| compound | symmetry | case | measured | functional | remark | result |
|---|---|---|---|---|---|---|
| hexagonal PbPt | - | - | formation enthalpy = -69 kJ/mol (give or take 0.034, by direct synthesis calorimetry) | OFR2 | - | formation enthalpy -0.29 eV per atom |
| cotunnite (Cl₂Pb) | - | - | volume = 25.91 Å³/atom (diffraction) | r2SCAN+rVV10 | - | atomic volume 25.8 Å³ per atom |
| OS₆Sn₂Sr₂Zn | P4̄2₁m | - | - | rVV10 | - | formation enthalpy -1.29 eV per atom |
| rock-salt BrK | - | using the r2SCAN-rVV10 relaxed structure | electronic permittivity = 2.33 (rock-salt, square of optical refractive index) | DFT-PBEsol | on the structure from r²SCAN+rVV10 | ε∞ 2.62 |